Computed values

AuCu (space group I41/amd) by r2SCAN+D3(BJ)-ATM => cell volume per atom 14.5 Å³/atom; vs lab value: AuCu (P4/mmm): volume = 14.39 Å³/atom (diffraction)
TiHf2Ga (space group P4/mmm), on the lattice of TiNb2Ga by PBEsol (remark: doubtful) => ⟨v_F⟩ 2.368 10⁵ m/s
orthorhombic ScGdO₃ (space group No. 62), +2% uniaxial strain along [100] by rigid-ion Morse (force field) (remark: without LO-TO splitting) => highest phonon wavenumber at q = 0 (without LO–TO splitting) 717 1/cm; vs lab value: unstrained ScGdO3 (Pnma): highest zone-centre phonon = 669 cm⁻¹ (single crystal, polarized Raman scattering at room temperature)
trigonal ZrSi₂O₆ (space group No. 162) by r2SCAN => electron effective mass 1.08 m_e
hexagonal RhTiGe (space group No. 189) by LAK => density of states within about 0.2 eV of the Fermi energy 0.768 states/eV per atom
cubic IrCsRb₂O₆ (space group No. 225) by vdW-DF-cx => ΔE_f -1.21 eV per atom
tetragonal SnBaN₂ (space group No. 129) by HSE06 => cell volume per atom 17.7 Å³/atom
rhombohedral ZnCd₂CaTe₄ (space group No. 160) by HSE06 => wavenumber of the lowest-lying optical phonon at the Brillouin zone centre (negative if imaginary) 17.37 1/cm
orthorhombic Ni₃Co₃Nb₂ (space group No. 21) by MS0 => net magnetization 0.38 μB/atom
tetragonal CuCo₂Ti₃ (space group No. 123), -3% biaxial strain in the (001) plane by LDA => net magnetization 0.00 μB/atom
orthorhombic AuHgPd₂Sc₂ (space group No. 38) by r2SCAN+SOC => ΔE_f -0.85 eV per atom
rhombohedral ZnCd₂Sn₂Te₅ (space group No. 160) by r2SCAN => electron effective mass 0.68 m_e